Simulation summary

- tetragonal BeZnSi2N4 in I-4: r²SCAN volume 9 Å³ per atom
- Cs4FeRuO6 in Amm2: r2SCAN+U volume 23 Å³ per atom
- orthorhombic Ti2KSbO6 in Pmm2: r²SCAN volume 13 Å³ per atom
- MgZnS2 in P-4m2: r²SCAN volume 21 Å³ per atom
- rhombohedral Ta2O3F3 in R-3m: r²SCAN volume 16 Å³ per atom
- hexagonal Ta2CaLiO4F in P-6c2: r²SCAN volume 12 Å³ per atom
- MgHfH4 in R3m: r²SCAN volume 9 Å³ per atom
- monoclinic Mn8Ba16O25 in P2: r2SCAN+U volume 18 Å³ per atom
- tetragonal Be2SiO4 in I-42d: HSEsol volume 8 Å³ per atom [experiment: Be2SiO4 (R-3): volume = 8.75 Å³/atom (298 K, diffraction)]
- orthorhombic NiMgB8O14 in Amm2: r2SCAN+U volume 8 Å³ per atom
- Sn2AsTe in R-3m: rev-vdW-DF2 volume 28 Å³ per atom
- BaTaNbSe4 in Pbcm: HSE06 volume 25 Å³ per atom